Simulation summary

SnSi2O6 (C2) by HSE06@PBE -> calculated band gap 5.2 eV
Li2NbO6Ta (No. 148), uniaxial [1-100] strain of +0.8% by PBE -> energy relative to the unstrained cell 0.387 meV/atom, uniaxial stress, positive in tension 1.710 GPa
Ni5PdSn2 (No. 25), +4.5% [100]/[010] shear strain by MACE-MPA-0 (machine-learned potential) -> energy relative to the unstrained cell 5.124 meV/atom, shear stress 2.665 GPa
ordered Ge0.125Si0.875C (No. 160), (0001) in-plane biaxial strain of +0.8% by PBE -> electron effective mass 0.45 m_e
InO4ScZn (No. 160) by LDA -> hole mass (harmonic mean over directions) 1.920 m_e
Cu9FeP4Sr (No. 12) by PBE -> volume 14 Å³/atom
Ge2NiPd2Si (No. 115), (001)-plane biaxial strain: -3.6%, cell clamped out of plane by PBE -> density of states within about 0.2 eV of the Fermi level 0.277 states/eV per atom
FeNi (No. 166) by PBEsol -> density of states within about 0.2 eV of the Fermi level 0.911 states/eV per atom, mean Fermi velocity 3.434 10⁵ m/s, spin polarisation near the Fermi level -45.78 %, largest spin moment on one atom 2.379 μB, energy relative to the P-6m2 structure -2.37 meV/atom [experimental value: FeNi (alloy, Fm-3m): ordered moment = 2.6 μB (for Fe, neutron diffuse scattering)]
Heusler MnNi2Ge (Fm-3m) by SevenNet-0 (machine-learned potential) (remark: without LO-TO splitting) -> highest zone-center phonon 214 cm-1
Ge2Ni6Si (No. 174) by PET-OMat-S (machine-learned potential) -> shear modulus (Hill average) 64.00 GPa, Young's modulus (Hill average) 171.1 GPa, elastic constant C11 284.7 GPa, elastic constant C12 140.2 GPa, elastic constant C13 152.0 GPa, elastic constant C33 174.3 GPa
dipotassium telluride (No. 225) by HSE06@PBE -> calculated band gap 2.8 eV
Ba2CuSe3 (No. 174) by PET-OMat-S (machine-learned potential) -> elastic constant C11 40.61 GPa, elastic constant C12 49.08 GPa, elastic constant C13 8.69 GPa, elastic constant C33 62.25 GPa, elastic constant C44 -0.03 GPa
Co4Fe5Ni (No. 123) by RPBE -> density of states within about 0.2 eV of the Fermi level 0.846 states/eV per atom, spin polarisation near the Fermi level -67.92 %, largest spin moment on one atom 2.803 μB
Ir2RhTa (No. 123) by PBEsol -> volume 15 Å³/atom
Hf2O10V2Zr (No. 160) by r2SCAN -> density of states within about 0.4 eV of the Fermi level 0.301 states/eV per atom, spin polarisation near the Fermi level 99.73 %, largest spin moment on one atom 1.142 μB
Fe5Mn2Pt (No. 38) by PET-OMat-S (machine-learned potential) -> shear modulus (Hill average) 63.22 GPa, Young's modulus (Hill average) 169.4 GPa